Simulation summary

Within EAM (force field), WMoCo6 [P-6m2] (+0.8% biaxial strain in the (11-20) plane) is found to have a mean atomic volume of 12 A^3/atom.
Within GGA-PBE, ceria (CeO2) [Fm-3m] (shear strain of +3% between the [110] and [001] directions) is found to have a calculated minimum direct band gap of 1.938 eV. Experimentally, unstrained CeO2 (cubic fluorite, Fm-3m) has a smallest direct gap of 3.27 eV (powder, UV-vis absorption).
Within r²SCAN, B2 TiZn [Pm-3m] (started as Pmma) is found to have a density of electronic states g(E) within roughly 0.4 eV on either side of the Fermi level of 0.619 states/eV per atom, a G_H of 54.89 GPa, a Hill Young's modulus E_H of 143.8 GPa, a C11 of 151.1 GPa, a C12 of 113.2 GPa and a C44 of 107.8 GPa.
ordered Sn0.1Ge0.1Si0.8 [R3m] (+1.5% biaxial strain in (0001), no Poisson relaxation) was studied in GGA-PBE, where its mean nearest-neighbor separation equals 2.409 angstrom, its distance from tin to the closest atom in its first coordination shell equals 2.536 angstrom and its maximum first-shell Sn–neighbour separation r_max equals 2.631 angstrom.
O6Si2Sn [C222] was studied in GGA-PBEsol, where its cell parameter a equals 5.217 angstrom, its b-axis length equals 9.554 angstrom, its length of lattice vector c equals 5.874 angstrom, its density ρ equals 3.073 g/cc and its mean nearest-neighbor separation equals 1.654 angstrom.
Within SevenNet-l3i5 (machine-learned potential), ordered AlAs0.5Sb0.5 [P-4m2] (uniaxial [100] strain of -1%) is found to have a mean atomic volume of 27 A^3/atom.
Within PET-OMAD-S (machine-learned potential), MoReS2Se2 [P3m1] (remark: doubtful: it includes the strain energy of another functional's geometry) is found to have a ΔE_f of -0.5 eV/atom.
Within HSE06@PBE, a 2D form of Sb2Te3 (-0.5% equibiaxial in-plane strain) is found to have a calculated energy gap of 1.0 eV.